Y substituting for La (site 3 of 4) in La9InAl2 (P4/mmm) (1 in 18) was studied in SCAN+rVV10, where its energy of substitution equals 0.08 eV.

A (10-10) slab of ScMoO2 (R-3m, no. 166) (4.4 Å thick layer) was studied in GGA-PBEsol (remark: doubtful), where its average DOS within approximately ±0.2 eV of the Fermi level equals 0.292 states/eV per atom.

Within r2SCAN meta-GGA, a (100) slab of dicopper tin trisulfide (Cmc2_1, no. 36) (11.4 Å thick layer) is found to have an ionization potential (IP) of 5.01 eV. As measured, Cu2SnS3 (Cc) has an ionisation energy of 5.18 eV (powder, photoemission yield spectroscopy).

Within SCAN, a (11-20) slab of SrSnTeO6 (P312, no. 149) (10.7 Å thick layer) is found to have an ionization potential (IP) of 7.09 eV.

A (110) slab of CaNbO4 (P-1, no. 2) (7.5 Å thick layer) was studied in r2SCAN meta-GGA, where its calculated VBM–CBM gap equals 3.35 eV.

A neutral gallium-on-aluminum antisite defect (GaAl) (4-fold site) in Y2Zn4GaAl3 (P-4m2, no. 115) (30-atom supercell, elemental reference states) was studied in r2SCAN meta-GGA, where its defect formation enthalpy ΔHf equals 0.00 eV.

A hafnium substitutional on vanadium (Hf_V) (site 2 of 4) in ZrNb3V8 (P3m1, no. 156) (substituted fraction x = 1/24) was studied in SevenNet-0 (machine-learned potential), where its energy of substitution equals 0.57 eV.

Within AM05, CdHg2SeTe2 (C2) is found to have a conduction-band effective mass of 0.28 m_e.

Within r2SCAN meta-GGA, Pd3Sn4 (P-1, no. 2) is found to have a lattice parameter a of 4.218 Å, a unit-cell parameter b of 5.525 Å, a cell length c of 6.722 Å, a mass per unit volume of 9.150 g/cm^3, an average nearest-neighbour interatomic distance of 2.711 Å and a mean bond length at the Pd site for 8-fold coordination of 2.795 Å.

Within GGA-PBEsol, Ca6S5 (C2/m) is found to have a bulk modulus of 52 GPa.

Within r2SCAN meta-GGA, a neutral Ca-on-Pb antisite in Sr2CaPbSe4 (P2/m) (32-atom cell) is found to have an average outward displacement of the defect's nearest neighbors of -0.067 Å and a largest host-atom relaxation distance of 0.072 Å.

A (001)-cut slab of CaSn2Te3 (approximately 13 Å thick, {110} in cubic notation, with selenium replacing the outermost tellurium) was studied in HLE16, where its ionization potential (IP) equals 6.10 eV.